Simulation summary

| formula | space group | system | theory | result | experiment |
|---|---|---|---|---|---|
| Ra$_{2}$Hf$_{6}$N$_{9}$ | P2$_{1}$/c | - | r2SCAN | crystal density 10.49 g/cm^3; E$_{hull}$ (compound itself excluded from the hull) -8 meV atom⁻¹; E$_{coh}$ 6.65 eV per atom; D(E$_{F}$) 0.23 per eV per atom | - |
| CuMg2AlSe4 | I-42m | - | PBEsol | formation enthalpy -0.89 eV per atom | - |
| Er4Mg7Ge6 | C2/m | (11-2) surface | r2SCAN | surface formation energy 0.99 J m-2 | - |
| BiVO4 | P-4 | - | HSE06 | calculated VBM–CBM gap 3.28 eV | - |
| Cs$_{2}$Mo$_{3}$Te$_{4}$ | Pm$\bar{3}$m | - | HSE06 | calculated VBM–CBM gap 1.28 eV | - |
| W$_{3}$B$_{2}$C$_{2}$ | P6$_{3}$/mmc | copper dissolved at low concentration | r2SCAN | solution enthalpy ΔH$_{sol}$ of copper 3.65 eV; Cu solution enthalpy at saturation 3.65 eV; ΔV per Cu atom -1.6 Å3; excess of the dissolution enthalpy at saturation over its element-referenced value 0.00 eV | - |
| Si2ON2 | Cmc21 | - | r2SCAN | crystal density 2.80 g/cm^3; E$_{hull}$ (compound itself excluded from the hull) -26 meV atom⁻¹; E$_{coh}$ 6.18 eV per atom | density = 2.84 g/cm³ (sinoite, calculated from X-ray cell) |
| Cs$_{8}$K$_{4}$La$_{4}$H$_{3}$F$_{21}$(1$\bar{1}$0) surface | P$\bar{1}$ | - | r2SCAN | surface formation energy 0.25 J m-2 | - |
| Bi8In3IrTa3SbO28 | P1 | - | HSE06 | calculated VBM–CBM gap 2.31 eV | - |
| Ba$_{8}$Ta$_{16}$PoO$_{24}$(PO$_{3}$)(PO$_{4}$)$_{15}$ | P1 | - | r2SCAN | net magnetic moment μ 0.00 μB/atom | - |
| ScInAl$_{2}$O$_{6}$ | P2$_{1}$/m | - | r2SCAN | crystal density 5.40 g/cm^3; E$_{hull}$ (compound itself excluded from the hull) 36 meV atom⁻¹; E$_{coh}$ 6.10 eV per atom | - |
| Li$_{3}$Cu$_{3}$Zn$_{2}$Al$_{6}$S$_{14}$ | C222 | phosphorus substituting for sulfur (P$_\text{S}$) | r2SCAN, against HSE06's band edges | depth of the impurity acceptor level above the top of the valence band 0.48 eV; ionisation energy of the defect's deepest level with respect to the closer band edge 0.48 eV | - |
| CeThO$_{4}$ | P6$_{3}$mc | - | r2SCAN+rVV10 | net magnetic moment μ 0.00 μB/atom | - |
| Cs$_{3}$LuH$_{6}$ | P2$_{1}$/c | - | HSE06 | atomic volume 24.0 Å^3/atom | - |
| InTe-I | - | - | r2SCAN | bulk modulus B$_{0}$ 23 GPa | bulk modulus = 28.7 GPa (high-pressure diffraction) |
| TaIr2 | Pnma | - | r2SCAN, from the Fermi surface | mean plasma frequency 3.72 eV | - |